Simulation summary

When Ga<sub>3</sub>Al<sub>3</sub>As<sub>2</sub>Sb<sub>4</sub> in #156 is calculated with PET-OMat-S+D3(BJ) (machine-learned potential) (remark: without LO-TO splitting), the highest-frequency Γ mode without LO–TO splitting is 359 1/cm.
When lead gallium tantalum oxide (Pb<sub>4</sub>GaTaO<sub>8</sub>) in #65 is calculated with DFT-r2SCAN, the strong-absorption edge at α = 10 × 10⁴ cm⁻¹ is 3.200 eV, the spectral reflectance at 589 nm is 23.98 %, the refractive index at 589 nm is 2.919, the k at 589 nm is 0.015, the refractive index at 193 nm is 2.242 and the k at 193 nm is 1.933.
When Co5CuTi6 in Cmmm (+2% biaxial strain in the (100) plane) is calculated with DFT-PBEsol, the net spin moment is 0.22 μ_B/atom.
We ran MACE-MPA-0 (machine-learned potential) on LaCoGeN in #129 (remark: without LO-TO splitting) and found that its highest-frequency Γ mode without LO–TO splitting is 516 1/cm.
We ran r2SCAN+D4 on C<sub>14</sub>H<sub>8</sub>S<sub>6</sub> in #14 (at 3 gigapascals) and found that its volume per atom is 11.2 Å3/atom. Measurements on C14H8S6 (P21/c) at ambient pressure find a volume of 13.42 Å³/atom (298 K, diffraction).
We ran DFT-HSE06 on lanthanum copper antimonide (La<sub>3</sub>Cu<sub>3</sub>Sb<sub>4</sub>) in #220 (at 6 gigapascals) and found that its strong-absorption edge at α = 10 × 10⁴ cm⁻¹ is 1.376 eV, its spectral reflectance at 589 nm is 55.59 %, its refractive index at 589 nm is 4.708, its k at 589 nm is 3.135, its refractive index at 193 nm is 1.440 and its k at 193 nm is 2.507.
When Sc<sub>3</sub>Rh<sub>2</sub>Pt intermetallic in #123 is calculated with DFT-r2SCAN, the ΔH<sub>f</sub> is -1.17 eV/atom.
We ran PET-OMat-S (machine-learned potential) on a nanosheet of niobium tin selenide (NbSnSe<sub>4</sub>) (+3% in-plane biaxial strain) and found that its strain energy E<sub>s</sub> is 14.31 meV atom⁻¹ and its mean normal membrane stress (tension positive) is 1.710 N/m.
When C<sub>10</sub>H<sub>4</sub>N<sub>4</sub>S<sub>4</sub> in #14 (at 6 gigapascals) is calculated with rVV10 (remark: doubtful), the reciprocal of the direction-averaged inverse hole effective mass is 0.787 mₑ.
When ordered Ti<sub>0.75</sub>Hf<sub>0.25</sub>C in #65 (-3% biaxial (001) strain at constant perpendicular cell length) is calculated with rSCAN, the mean density of states in a window of roughly ±0.2 eV centred on E<sub>F</sub> is 0.129 states/eV per atom.
We ran DFT-r2SCAN on tungsten telluride (W<sub>5</sub>Te<sub>8</sub>) in #12 (ε_[001] = +0.75%, uniaxial) and found that its volume per atom is 24.2 Å3/atom.
We ran PET-OMat-S (machine-learned potential) on In<sub>6</sub>GaP<sub>2</sub>Sb<sub>5</sub> in #160 (at 3 gigapascals) and found that its volume per atom is 30.7 Å3/atom.
We ran Stillinger-Weber (force field) on ordered Hg<sub>0.6</sub>Zn<sub>0.4</sub>Se in #8 (ε_[100] = +3%, uniaxial) and found that its strain energy E<sub>s</sub> is 4.630 meV atom⁻¹ and its uniaxial tensile stress (negative in compression) is 1.969 GPa.
When Mg4ZnS5 in R3m (on the lattice of Mg4ZnSe5) is calculated with sX-LDA, the theoretical minimum direct band gap is 2.770 eV.
When scandium iron oxide (ScFeO<sub>3</sub>) in #99 is calculated with r2SCAN0, the strong-absorption edge at α = 10 × 10⁴ cm⁻¹ is 5.863 eV, the spectral reflectance at 589 nm is 11.24 %, the refractive index at 589 nm is 2.009, the k at 589 nm is 0.000, the refractive index at 193 nm is 2.403 and the k at 193 nm is 0.425.
We ran DFT-PBEsol on ordered Mg<sub>0.25</sub>Zn<sub>0.75</sub>Te in #115 and found that its theoretical electronic band gap is 1.39 eV. In experiments on Mg0.25Zn0.75Te (alloy, F-43m), the band gap is 2.4 eV (UV-vis-NIR transmittance).
When Ti3Re8Al in P3m1 is calculated with vdW-DF3-opt1, the mean density of states in a window of roughly ±0.4 eV centred on E<sub>F</sub> is 0.822 states/eV per atom.
We ran DFT-r2SCAN on ordered In<sub>0.5</sub>Al<sub>0.25</sub>Ga<sub>0.25</sub>Se in #1 (+1.6% (010) biaxial strain) and found that its theoretical minimum direct band gap is 1.139 eV.
When NbPt intermetallic in #129 (fixed NbCu cell) is calculated with DFT-PBEsol (remark: doubtful), the average band velocity magnitude at E<sub>F</sub> is 4.726 10⁵ m/s.
When Sr<sub>2</sub>P<sub>2</sub>O<sub>2</sub>Se<sub>3</sub> in #12 is calculated with DFT-r2SCAN, the volume per atom is 21.6 Å3/atom.
We ran SG4 on La4GeP2Se in P2/m and found that its mean density of states in a window of roughly ±0.4 eV centred on E<sub>F</sub> is 0.345 states/eV per atom.
We ran HISS on lithium hafnium chloride (LiHf<sub>2</sub>Cl<sub>6</sub>) in #162 (at 0.5 gigapascals) and found that its mean density of states in a window of roughly ±0.2 eV centred on E<sub>F</sub> is 0.535 states/eV per atom.
When Bi<sub>2</sub>Ge<sub>2</sub>O<sub>7</sub> in #12 is calculated with WC, the theoretical electronic band gap is 1.85 eV.
When FePt<sub>2</sub>Ga intermetallic in #139 is calculated with PBEsol+DMFT, the highest long-lived on-site d-electron moment in the paramagnetic (PM) phase is 2.689 μ_B and the largest instantaneous d-shell magnetic moment is 2.847 μ_B.